{"compound": "lithium arsenate", "space_group": "No. 218", "method": "HSE06 hybrid DFT", "calculated direct gap Eg,dir [eV]": 5.967}
{"compound": "InGa2Sc3N6", "space_group": "No. 38", "method": "HSE06 hybrid DFT", "calculated direct gap Eg,dir [eV]": 1.429}
{"compound": "CdSnGeO5", "space_group": "No. 15", "method": "HLE17", "calculated direct gap Eg,dir [eV]": 2.404}
{"compound": "calcium carbonate", "space_group": "No. 59", "system": "constrained to the SrCO3 lattice", "method": "HSE06 hybrid DFT", "calculated direct gap Eg,dir [eV]": 6.384, "mh* (harmonic average over directions) [m_e]": 1.892}
{"compound": "CsKMg2BiSb", "space_group": "No. 39", "method": "GW (G0W0 from r²SCAN)", "calculated direct gap Eg,dir [eV]": 1.425}
{"compound": "AlB2N2P", "space_group": "No. 156", "method": "HSE06 hybrid DFT", "calculated direct gap Eg,dir [eV]": 1.900}
{"compound": "ilmenite-type ZnTiO3", "space_group": "R-3", "system": "+1% uniaxial strain along [0001], other dimensions held", "experiment": "unstrained ZnTiO3 (R-3): band gap 3.1 eV", "method": "DD-RSH-CAM", "calculated direct gap Eg,dir [eV]": 5.996}
{"compound": "Ba4Si3O10", "space_group": "No. 139", "method": "HSE06 hybrid DFT", "calculated direct gap Eg,dir [eV]": 4.068}
{"compound": "Cd2Hg3S5", "space_group": "No. 160", "method": "HSE06 hybrid DFT", "calculated direct gap Eg,dir [eV]": 0.948}
{"compound": "LaHfPO6", "space_group": "No. 149", "method": "HSE12s", "calculated direct gap Eg,dir [eV]": 5.352, "mh* (harmonic average over directions) [m_e]": 1.175}
{"compound": "ZrSiS4", "space_group": "No. 141", "system": "under an applied pressure of 1 GPa", "method": "HSE06 hybrid DFT", "calculated direct gap Eg,dir [eV]": 2.739}
{"compound": "cesium hexafluorovanadate(V)", "space_group": "No. 216", "method": "HSE06 hybrid DFT", "calculated direct gap Eg,dir [eV]": 5.225}
{"compound": "Rb2KAg3Bi2", "space_group": "No. 166", "method": "r²SCAN50", "calculated direct gap Eg,dir [eV]": 3.766}
{"compound": "cubic double perovskite ScPb2TaO6", "system": "under an applied pressure of 6 GPa", "method": "AM05", "calculated direct gap Eg,dir [eV]": 2.554}
{"compound": "SNF3", "space_group": "No. 62", "system": "under an applied pressure of 4 GPa", "method": "HSE06+D3", "calculated direct gap Eg,dir [eV]": 6.423}
{"compound": "Bi4SiSe8", "space_group": "No. 216", "method": "HSE06 hybrid DFT", "calculated direct gap Eg,dir [eV]": 1.994}
{"compound": "YLuH2O2S2", "space_group": "No. 6", "system": "under biaxial strain of -1.2% in the (001) plane", "method": "DSH", "calculated direct gap Eg,dir [eV]": 4.905, "median photon energy hν for optical transitions [eV]": 8.820}
{"compound": "Cs2CuAuCl2Br4", "space_group": "No. 139", "system": "uniaxial [100] strain of -2%", "method": "HSE06 hybrid DFT", "calculated direct gap Eg,dir [eV]": 1.300, "strain energy [meV/atom]": 0.516, "uniaxial normal stress (compression negative) [GPa]": -0.239}
{"compound": "Ag2ZnSiSe2Te2", "space_group": "C2", "method": "HSE06 hybrid DFT", "calculated direct gap Eg,dir [eV]": 1.231}
{"compound": "MgZn4SSe4", "space_group": "R3m", "system": "-1.5% biaxial strain in the (10-10) plane", "method": "WC", "calculated direct gap Eg,dir [eV]": 1.565}
{"compound": "ZnSnAsP", "space_group": "No. 24", "system": "uniaxial [100] strain of +1.2%", "method": "M06-SX", "calculated direct gap Eg,dir [eV]": 1.262}
{"compound": "C10H12O8", "space_group": "No. 2", "system": "under an applied pressure of 2 GPa", "method": "HLE16", "calculated direct gap Eg,dir [eV]": 3.264}
{"compound": "InGaPAs", "space_group": "No. 8", "system": "uniaxial [001] strain of +3%", "method": "LAK", "calculated direct gap Eg,dir [eV]": 0.742}
{"compound": "AlN", "space_group": "Fm-3m", "experiment": "AlN (F-43m): smallest direct gap 5.93 eV (film, spectroscopic ellipsometry)", "method": "HSE06 hybrid DFT", "calculated direct gap Eg,dir [eV]": 7.365, "mh* (harmonic average over directions) [m_e]": 0.558}